Calculated properties

Within DFT (PBE), trigonal CoPd (P-3m1, No. 164) (superlattice, 3/3 stacking) is found to have a magnetization M of 1.03 μB per atom. Experiment gives CoPd (alloy, Fm-3m) a saturation moment per atom of 1.165 μB (magnetic induction).

WMoSe2S2 (P-6m2) (2 + 2 superlattice) was studied in GFN1-xTB (tight binding) (remark: doubtful: it relaxed to a cell whose proportions differ from the given one's by over 8%), where its bulk elastic modulus equals 55 GPa.

AgAu (P4/nmm) (4 + 4 superlattice) was studied in DFT (PBEsol), where its cell volume per atom equals 16.8 Å³/atom.

hexagonal NbWSe4 (P-6m2, No. 187) was studied in PBE+D3(BJ), where its formation energy from the elements equals -0.70 eV/atom.

Within DFT (PBE), a free-standing 2D crystal of FeBr2 (parallel-stacked bilayer, Br on top of Br) is found to have a magnetization M of 1.33 μB per atom.

trigonal FeHgSb2 (P-3m1, No. 164) was studied in PET-OMat-S (machine-learned potential), where its cell volume per atom equals 22.3 Å³/atom.

B4 MgO was studied in DFT (PBE), where its cell volume per atom equals 12.1 Å³/atom. Experiment gives MgO (Fm-3m) a volume of 9.34 Å³/atom (296 K, diffraction).

Within MACE-MPA-0+D3(BJ) (machine-learned potential), cubic CeO2 is found to have a cell volume per atom of 13.3 Å³/atom. Experimentally, CeO2 (Fm-3m) has a volume of 13.18 Å³/atom (298 K, diffraction).

monoclinic PtAg2Au2 (P2/m, No. 10) (superlattice, 1/1 stacking) was studied in DFT (PBEsol), where its D_calc equals 16.40 g/cm³, its mean nearest-neighbor separation equals 2.820 Å, its a-axis length equals 4.923 Å, its b lattice parameter equals 2.820 Å, its cell parameter along the c axis equals 11.87 Å and its β angle of the conventional unit cell equals 98.55 degrees.

Within HSEsol, a free-standing 2D crystal of ZrS2 (two monolayers in the same orientation, sulfur above zirconium) is found to have a computed bandgap energy of 1.65 eV.

tetragonal HfScN2 (P4/nmm, No. 129) (superlattice, 2/2 stacking) was studied in DFT (PBE), where its bulk elastic modulus equals 231 GPa.

Fe2MnCoB4 (Pm) (1 + 1 superlattice) was studied in PET-OMat-S (machine-learned potential), where its formation energy from the elements equals -0.39 eV/atom.